In2Ge2Te7 (No. 227) by SevenNet-0 (machine-learned potential) (remark: without LO-TO splitting) -> top optical phonon 122 cm-1
Nb4Se3S5 (No. 8), Cm ordered phase, 50% dissimilar pairs by rev-vdW-DF2 (remark: doubtful: it includes the strain energy of another functional's geometry) -> energy relative to the Cm order with 58% unlike pairs 1.997 meV/atom
IrPt2PdSi4 (No. 6) by WC (remark: doubtful: it includes the strain energy of another functional's geometry) -> energy of formation -0.73 eV/atom
C2H4O2SSe (Pc), at 1.5 GPa by rVV10 -> volume 10.8 Å³/atom; vs measured: C2H4O2SSe (Pc) at ambient pressure: volume = 11.87 Å³/atom (173 K, diffraction)
PuFe2 (No. 194) by LDA (remark: doubtful: the cells may be in different spin or electronic states, so their differences needn't come from the stated change) -> energy of formation -0.14 eV/atom; vs measured: PuFe2 (ζ): formation enthalpy = -27.3 kJ/mol
BaMgCu (P4/nmm), -2% biaxial strain in the (001) plane by LDA -> density of states within about 0.2 eV of the Fermi level 0.703 states/eV per atom
Sc3FeS6 (No. 148), ferromagnetic configuration by HSE06 (remark: doubtful) -> calculated band gap 0.64 eV
Li2InBiBr6 (R-3) by TM -> hole mass (harmonic mean over directions) 0.569 m_e
RuIr6Ag3 (No. 156) by HSE06 -> density of states within about 0.2 eV of the Fermi level 0.618 states/eV per atom
AsTe (Fm-3m), -1% uniaxial strain along [001] by HSE06 -> volume 25.0 Å³/atom
CaAgBi (P63/mmc) by PBEsol -> volume 26.2 Å³/atom
YCrPt6 (No. 123) by PET-OMat-S (machine-learned potential) -> energy of formation -0.59 eV/atom
ScOI (scandium oxyiodide) (No. 12), -1% (100) biaxial strain by LDA -> mean electron mass 1.58 m_e
Sr2Ti2Sb2OF2 (No. 139), +1% (001) biaxial strain by optB88-vdW -> density of states within about 0.2 eV of the Fermi level 0.440 states/eV per atom, energy relative to the unstrained cell 1.906 meV/atom, mean in-plane stress, positive in tension 1.488 GPa
MgInSnP (No. 99) by SevenNet-l3i5 (machine-learned potential) -> lowest optical phonon at the zone centre (negative if imaginary) 36.90 cm⁻¹
Be5STe4 (No. 44) by PBEsol -> volume 20.4 Å³/atom
Cr2Ge4SeTe5 (No. 12) by SevenNet-0 (machine-learned potential) (remark: without LO-TO splitting) -> top optical phonon 172 cm-1
VCu3 (P63/mmc) by r2SCAN -> density of states within about 0.2 eV of the Fermi level 0.897 states/eV per atom, largest spin moment on one atom 2.223 μB
Al7P5Sb2 (No. 160) by SevenNet-0 (machine-learned potential) -> shear modulus (Hill average) 27.74 GPa, Young's modulus (Hill average) 73.69 GPa, elastic constant C11 115.0 GPa, elastic constant C12 52.25 GPa, elastic constant C13 47.36 GPa, elastic constant C33 120.7 GPa
MnP-type palladium monogermanide (No. 62) by LAK (remark: doubtful: it includes the strain energy of another functional's geometry) -> energy of formation -0.28 eV/atom
AgBiF4 (Pmn21) by PET-MAD-S 1.6 (machine-learned potential) -> shear modulus (Hill average) 18.11 GPa, Young's modulus (Hill average) 49.38 GPa, Poisson's ratio (Hill average) 0.363, longitudinal speed of sound in a polycrystal 3.319 km/s, transverse speed of sound in a polycrystal 1.540 km/s, elastic Debye temperature 213.1 K
Ca3SiN3 (R-3) by HSE06 -> density 2.933 g/cm³, mean distance to the nearest neighbour 2.042 Å, lattice constant a 9.057 Å, lattice constant c 9.102 Å, mean distance from the Ca site to its 5 nearest neighbours 2.491 Å
TiMo6Cr (No. 65) by SevenNet-0 (machine-learned potential) -> bulk modulus 224 GPa
PbBeZn2Te4 (No. 156) by HLE17 -> hole mass (harmonic mean over directions) 0.431 m_e